DFT results

- K2PRb [Fm-3m, cubic]: DFT-PBEsol ν_VRH 0.273, speed of sound (longitudinal, polycrystalline) 3.345 km/s, isotropic aggregate VS 1.870 km/s, Debye temperature from elastic wave velocities 196.7 K
- TaNbCN [Imm2]: DFT-PBEsol ν_VRH 0.229, speed of sound (longitudinal, polycrystalline) 7.295 km/s, isotropic aggregate VS 4.326 km/s, Debye temperature from elastic wave velocities 642.8 K
- ILi6O5P [F-43m, cubic]: DFT-PBEsol ν_VRH 0.249, speed of sound (longitudinal, polycrystalline) 5.904 km/s, isotropic aggregate VS 3.414 km/s, Debye temperature from elastic wave velocities 501.9 K
- CoIrMnSn [Pmmm, orthorhombic]: DFT-r2SCAN (remark: doubtful: it relaxed to a cell whose proportions differ from the given one's by over 8%) ν_VRH 0.318, speed of sound (longitudinal, polycrystalline) 4.707 km/s, isotropic aggregate VS 2.432 km/s, Debye temperature from elastic wave velocities 330.9 K
- A15 Nb3Pt [Pm-3n]: DFT-PBEsol ν_VRH 0.323, speed of sound (longitudinal, polycrystalline) 5.438 km/s, isotropic aggregate VS 2.779 km/s, Debye temperature from elastic wave velocities 361.6 K
- MgTiCu4 [F-43m]: DFT-PBEsol ν_VRH 0.293, speed of sound (longitudinal, polycrystalline) 5.663 km/s, isotropic aggregate VS 3.066 km/s, Debye temperature from elastic wave velocities 429.3 K
- LiRhSiTi [F-43m, cubic]: DFT-PBEsol ν_VRH 0.267, speed of sound (longitudinal, polycrystalline) 6.945 km/s, isotropic aggregate VS 3.913 km/s, Debye temperature from elastic wave velocities 553.0 K
- Mg2PdPt [Cmmm, orthorhombic]: DFT-PBEsol ν_VRH 0.308, speed of sound (longitudinal, polycrystalline) 4.518 km/s, isotropic aggregate VS 2.378 km/s, Debye temperature from elastic wave velocities 318.3 K
- Mo2Ta [Fd-3m, cubic]: HISS ν_VRH 0.376, speed of sound (longitudinal, polycrystalline) 5.445 km/s, isotropic aggregate VS 2.425 km/s, Debye temperature from elastic wave velocities 318.9 K
- magnesium hexafluorotitanate (MgTiF6) [Fm-3m, cubic]: DFT (LDA) ν_VRH 0.328, speed of sound (longitudinal, polycrystalline) 7.255 km/s, isotropic aggregate VS 3.667 km/s, Debye temperature from elastic wave velocities 512.1 K
- NSiTiW [Pmm2, orthorhombic]: DFT-PBEsol ν_VRH 0.302, speed of sound (longitudinal, polycrystalline) 6.453 km/s, isotropic aggregate VS 3.436 km/s, Debye temperature from elastic wave velocities 492.2 K
- barium zinc tungstate (Ba2ZnWO6) [Fm-3m, cubic]: DFT-PBEsol ν_VRH 0.309, speed of sound (longitudinal, polycrystalline) 5.401 km/s, isotropic aggregate VS 2.839 km/s, Debye temperature from elastic wave velocities 399.6 K
- Na3EuBi2S6 [C2/m]: DFT-PBEsol ν_VRH 0.263, speed of sound (longitudinal, polycrystalline) 3.897 km/s, isotropic aggregate VS 2.211 km/s, Debye temperature from elastic wave velocities 256.1 K
- half-Heusler BiLuPt: DFT-PBEsol ν_VRH 0.311, speed of sound (longitudinal, polycrystalline) 3.489 km/s, isotropic aggregate VS 1.828 km/s, Debye temperature from elastic wave velocities 211.8 K; vs experiment: Debye temperature = 190 K (cubic half-Heusler, calorimetric, specific heat)
- AuGaZr [F-43m, cubic]: DFT-PBEsol ν_VRH 0.322, speed of sound (longitudinal, polycrystalline) 4.511 km/s, isotropic aggregate VS 2.311 km/s, Debye temperature from elastic wave velocities 283.5 K
- Ni2O4Pb [Fd-3m, cubic]: DFT-HSE06 ν_VRH 0.364, speed of sound (longitudinal, polycrystalline) 5.470 km/s, isotropic aggregate VS 2.531 km/s, Debye temperature from elastic wave velocities 374.3 K